DFT results

compound	symmetry	case	method	remark	result	measured
C₁₀H₄F₂O₂S	Pnma	at 1.5 GPa	r2SCAN+rVV10	-	hole mass (harmonic mean over directions) 5.865 m_e	-
TaVP₂O₁₀	P4mm	-	PET-OMat-S (machine-learned potential)	-	volume 12.1 Å³ per atom	-
Zr2TiCo3Cu6	Cmmm	-	hybrid DFT (HSE06)	doubtful: it includes the strain energy of another functional's geometry	energy relative to the Fmmm order 1.859 meV/atom	-
Sn3Si3C4Ge2	P3m1	at 1 GPa	mBEEF	-	density of states within about 0.4 eV of the Fermi level 0.123 states/eV per atom	-
In₃Al₂As₃Sb₂	Imm2	-	mBEEF	-	electron effective mass 0.05 electron masses	-
CrTiF₆	R-3	-	hybrid DFT (HSE06)	-	magnetic moment 0.50 μB per atom	-
Co₂Cu₃Al₃	Pmmm	-	SOGGA	-	magnetic moment 0.08 μB per atom	-
ScO₂	C2/m	-	DFT (PBEsol)	-	hole mass (harmonic mean over directions) 1.993 m_e	-
Sr2CaGa2As4	C2/m	-3.6% biaxial strain in the (001) plane	DFT (r2SCAN)	-	lattice constant a 15.11 Å; lattice constant b 3.966 Å; lattice constant c 7.615 Å; density 5.021 g/cm³; mean distance to the nearest neighbour 2.650 Å; shortest distance from Ca to its first shell of neighbours 2.933 Å	-
Mg2C3	Pnnm	-	PBEsol+D3(BJ)	-	calculated smallest direct gap 2.636 eV	-
SbPbF7	P-1	-	hybrid DFT (HSE06)	-	electron effective mass 1.01 electron masses	-
CsYCdCl₆	P312	-	evGW0@r2SCAN	-	calculated band gap 7.48 eV	-
TiS	P-6m2	-	DFT (PBEsol)	-	lattice constant a 3.222 Å; lattice constant c 3.186 Å; density 4.635 g/cm³; mean distance to the nearest neighbour 2.449 Å	a = 3.287, c = 3.21 Å (powder); TiS (P63/mmc): density = 4.57 g/cm³ (x-ray)
PtZr3S6Se2	R-3m	-0.8% uniaxial strain along [0001]	DFT (r2SCAN)	-	volume 23.3 Å³ per atom	-
Sn₂Se₃Te	P-6m2	-	SCAN+rVV10	doubtful: it includes the strain energy of another functional's geometry	formation energy -0.06 eV per atom	-
Co₃Pt	P-6m2	-	DFT (PBEsol)	-	orbital moment of the most magnetic element 0.086 μB	-
La₂CuO₄	I4/mmm	in the Gd₂CuO₄ lattice	DFT (r2SCAN)	-	density of states within about 0.2 eV of the Fermi level 0.102 states/eV per atom	-
Ru2Si	P-62m	-	SCAN	-	reflectance at 589 nm 64.75 %; refractive index at 589 nm 2.653; extinction coefficient at 589 nm 4.094; refractive index at 193 nm 1.845; extinction coefficient at 193 nm 1.946	-
LuPt₃Ge	P4mm	-	DFT (PBEsol)	-	volume 18.2 Å³ per atom	-
TiPtS4	P-3m1	-	BEEF-vdW	doubtful: it includes the strain energy of another functional's geometry	formation energy -0.84 eV per atom	-
Cs₄CdZnSn₂	C2/m	-	DFT (r2SCAN)	-	hole mass (harmonic mean over directions) 0.808 m_e; shear modulus (Hill average) 4.20 GPa; Young's modulus (Hill average) 11.30 GPa; Poisson's ratio (Hill average) 0.346; longitudinal speed of sound in a polycrystal 2.031 km/s	-
CoFe	Pmma	-	HSE12	not the ground state	density of states within about 0.2 eV of the Fermi level 0.291 states/eV per atom; spin polarisation near the Fermi level -31.55 %; largest spin moment on one atom 3.101 μB	Fe0.5Co0.5 (B2, Pm-3m): ordered moment = 3 μB (for Fe, ordered alloy, approximate value, polarised neutron diffraction)
Gd₃Co₂Zn	P4/mmm	in the Lu₃Co₂Zn lattice	PET-OMat-S (machine-learned potential)	-	shear modulus (Hill average) 39.01 GPa; Young's modulus (Hill average) 103.2 GPa; elastic constant C11 149.0 GPa; elastic constant C12 72.92 GPa; elastic constant C13 71.98 GPa; elastic constant C33 144.9 GPa	-
B8 BeSe	-	at 8 GPa	GFN1-xTB (tight binding)	-	volume 14.1 Å³ per atom	-
NpOs₂Si₂	I4/mmm	-	optB86b-vdW+SOC	-	density of states within about 0.2 eV of the Fermi level 1.367 states/eV per atom; largest spin moment on one atom 2.659 μB; largest orbital moment on one atom, in size 3.045 μB	-
VCrAs2	Pmc21	-	DFT (r2SCAN)	-	bulk modulus 156 GPa	-
CoRu2Fe	P4/mmm	-	DFT (PBEsol)	-	density 11.24 g/cm³; mean distance to the nearest neighbour 2.541 Å; lattice constant a 2.556 Å; lattice constant c 7.169 Å; mean distance from the Fe site to its 12 nearest neighbours 2.544 Å	-
KMgBiI₆	P312	under biaxial strain of +1.5% in the (0001) plane, other dimensions fixed	hybrid DFT (HSE06)	-	mean distance to the nearest neighbour 3.043 Å; shortest distance from Mg to its first shell of neighbours 2.947 Å; longest distance from Mg to its first shell of neighbours 2.947 Å	-
ReIr₃	P6₃/mmc	-	HISS	doubtful	density of states within about 0.2 eV of the Fermi level 0.748 states/eV per atom	-
SrSiNbVO₈	P3	-	PET-OMat-S (machine-learned potential)	without LO-TO splitting	highest zone-center phonon 1010 cm⁻¹	-
Mn₂Fe₃Co₂	Cm	-	HSE12	-	calculated band gap 0.00 eV	-
WSSe	Pm	-	r2SCAN+D3(BJ)	-	electron effective mass 0.49 electron masses	-